Calculated properties

Calculations on trigonal CsRbMgFeH₆ (P3m1, #156) with PET-OMat-S (machine-learned potential) yield an average volume per atom of 16.3 Å³ per atom.

With SevenNet-l3i5 (machine-learned potential), we obtain for A15 Ti₃Pt an average volume per atom of 16.0 Å³ per atom. When Ti3Pt (Pm-3n) is measured, the volume is 15.91 Å³/atom (diffraction).

Calculations on cubic Mo₄Ag₃O₁₂ (Im3̄, #204) with DFT-r2SCAN yield an average volume per atom of 12.0 Å³ per atom.

Calculations on triclinic MgHgZn₂TeSe₃ (P1, #1) with DFT-PBEsol yield an average volume per atom of 26.2 Å³ per atom.